Computed values

scheelite-type rubidium metaperiodate / r2SCAN shifted to the HSE06 gap / refractive index in the long-wavelength limit 1.69 / high-frequency relative permittivity 2.85 / n at 589 nm 1.72 / static electronic birefringence 0.006 / refractive-index anisotropy at 589 nm 0.005 / Abbe value 34; vs expt.: refractive index 1.603 (powder, at 589 nm, in the basal plane, grain immersion in white light)
tetragonal Al2Y4O [I4/mmm, No. 139] / r²SCAN / real part of the relative permittivity at 633 nm -3.3 / optical dielectric constant (imaginary part, 633 nm) 15
trigonal Co2CdF6 [P-31m, No. 162] / r2SCAN+U / formation enthalpy -2.39 eV per atom
hexagonal Ta4C2SbAs [P-6m2, No. 187] / r²SCAN / reflectance at 450 nm 47 % / reflectance at 550 nm 55 % / reflectance at 633 nm 60 % / reflectance at 650 nm 60 %
monoclinic ordered Sr0.5Ca2.5Sb2 [C2/m, No. 12] / r2SCAN+rVV10 / V/N 34.5 Å3/atom
orthorhombic Mg2CuLaSe4 [Cmcm, No. 63] / r²SCAN / elastic stiffness constant C44 19.0 GPa / elastic stiffness constant C55 33.6 GPa / elastic stiffness constant C66 28.3 GPa
monoclinic HfNaRbS3 [C2/c, No. 15] / r2SCAN+rVV10 / hole mass along an axis tilted 6° from [10−1] 0.65 m_e / hole mass along an axis tilted 4° from [101] 1.1 m_e / b-axis hole effective mass 3.6 m_e
TiPtSi [F-43m] / r²SCAN / bulk elastic modulus 180 GPa
triclinic ordered K0.5Li0.5NpCl4 [P-1, No. 2] / r2SCAN+U / formation enthalpy -2.28 eV per atom
orthorhombic CuNi [Pmmn, No. 59] / r²SCAN / plasma frequency 5.60 eV / rms electron group velocity at EF 3.80 ×10⁵ m/s / λ × ρ0 7.85 ×10⁻¹⁶ Ω m² / lowest plasma frequency ωp 5.18 eV / highest plasma frequency ωp in any direction 6.10 eV / resistivity–mean free path product along the best axis 6.46 ×10⁻¹⁶ Ω m²
rhombohedral Zr2PTe [R3m, No. 160] / r²SCAN / unscreened Drude plasma energy 4.50 eV / first (lowest) plasmon energy 18.42 eV / αs (opaque sample) 50 % / daylight transmittance of a 10 nm film 38 % / hyperbolic spectral bandwidth Δ(ħω) 0.00 eV / ⟨ε2^inter⟩ (800–2500 nm) 23
monoclinic C14H14N2Na2O5 [Pc, No. 7] / r2SCAN+rVV10 / in-plane effective electron mass m*e,∥ 4.9 m_e / me* (DOS) 4.7 m_e / conduction band effective density of states Nc at 300 K 2.5e+20 per cm³ / CB1–CB2 separation 0.03 eV / hole effective mass mp* 6.3 m_e / in-plane effective mass of holes 4.2 m_e
BaH2At [Fmmm] / r2SCAN+rVV10 shifted to the HSE06 gap / refractive index along the a axis at 589 nm 2.11 / refractive index for 589 nm light polarised parallel to the b-axis 2.08 / index of refraction along c at a wavelength of 589 nm 2.06
orthorhombic Sn3Pt2PdLa2Ca [Amm2, No. 38] / r²SCAN / unscreened Drude plasma energy 2.91 eV / smallest eigenvalue of the unscreened plasma frequency tensor 2.57 eV / first (lowest) plasmon energy 13.25 eV / −Re(ε)/Im(ε) at a wavelength of 633 nm 0.18 / αs (opaque sample) 47 % / daylight transmittance of a 10 nm film 27 %
tetragonal EuLiF4 [I41/a, No. 88] / r²SCAN / convex hull distance ΔE_hull 0.0 meV atom⁻¹ / cohesive energy Ec 4.94 eV per atom / ρ 5.21 g/cm^3
orthorhombic SrAgNaBr4 [Imma, No. 74] / r2SCAN+rVV10 / per-atom electron population of the occupied Ag(4d) states 9.9 / normalized first moment of the occupied Ag 4d projected density of states about the VBM -1.63 eV / per-atom electron population of the occupied Br(4p) states 5.7 / normalized first moment of the occupied Br 4p projected density of states about the VBM -1.72 eV
monoclinic MoZnCu2La4O12 [C2/m, No. 12] / r²SCAN / formation enthalpy -2.65 eV per atom
Cu2MgGeSe4 [I-42m] / r²SCAN / elastic stiffness constant C11 85.2 GPa / elastic stiffness constant C12 55.4 GPa / elastic stiffness constant C13 52.1 GPa / elastic stiffness constant C33 80.3 GPa / elastic stiffness constant C44 34.6 GPa / elastic stiffness constant C66 35.8 GPa
rhombohedral ReSrBa2O6 [R-3, No. 148] / HSE / calculated smallest valence-to-conduction band separation at the same k-point 1.41 eV
hexagonal In6PdGe2 [P-62m, No. 189] / r²SCAN / hyperbolic spectral bandwidth Δ(ħω) 0.00 eV / ⟨ε2^inter⟩ (800–2500 nm) 85
orthorhombic NiMo5V6 [Immm, No. 71] / r²SCAN / real part of the relative permittivity at 633 nm -8.1 / optical dielectric constant (imaginary part, 633 nm) 31
tetragonal Pd4SrP2 [P42/mnm, No. 136] / r²SCAN / minimum Pd–P interatomic distance 2.42 Å / minimum Sr–P interatomic distance 3.10 Å
CsTlGeSeS2 [C2/m] / r2SCAN+rVV10 / per-atom electron population of the occupied Cs(5p) states 6.0 / normalized first moment of the occupied Cs 5p projected density of states about the VBM -7.85 eV / per-atom electron population of the occupied Tl(6s) states 1.9 / normalized first moment of the occupied Tl 6s projected density of states about the VBM -3.94 eV / per-atom electron population of the occupied Tl(6p) states 1.0 / per-atom electron population of the occupied Ge(4s) states 1.2
CeIrSn [P-62m] / r²SCAN / calculated band-gap energy 0.00 eV; vs expt.: band gap 0 eV (a metal, no gap)